Within r2SCAN, InCu (space group #166) is found to have an atomic volume of 17.8 Å3/atom.
Within r2SCAN, Ti$_{4}$CN$_{3}$ (space group #221) is found to have a Poisson's ratio (Voigt–Reuss–Hill average) of 0.198, a polycrystalline longitudinal sound velocity of 10.47 km s⁻¹, a transverse sound velocity v$_{t}$ of the polycrystalline aggregate of 6.429 km s⁻¹ and a Debye temperature from elastic constants of 991.8 K.
Within HSE03, MgGeN2 (space group P3m1) (+0.5% biaxial strain in the (0001) plane) is found to have a calculated band gap of 0.95 eV. As measured, MgGeN2 (Pna21) has a band gap of 4.28 eV (film, optical transmittance).
Within optB88-vdW, LaLuAl2O6 (space group R3) (+0.5% biaxial strain in the (0001) plane) is found to have a calculated band gap of 5.29 eV.
Within PBEsol, Ti$_{2}$Si$_{3}$C$_{5}$ (space group #156) (+0.8% uniaxial strain along [1-100]) (remark: doubtful) is found to have a reciprocal of the direction-averaged inverse hole effective mass of 0.707 m_0.
Within r2SCAN, Al$_{2}$TiHf$_{3}$C$_{2}$ (space group #164) (P-3m1 order with 17% unlike pairs) is found to have an atomic volume of 15.9 Å3/atom.
GeSn$_{2}$N$_{4}$ (space group #11) (+3.6% shear strain between [100] and [010]) was studied in LDA, where its m$_{e}$* equals 0.14 m_0.
Within PBE, RuSrSe$_{3}$ (space group #221) is found to have a density ρ of 5.724 g/cm³, an average nearest-neighbour interatomic distance of 2.696 Å, a lattice parameter a of 4.980 Å and an average nearest-neighbor distance at the 2-coordinate Se site of 2.490 Å.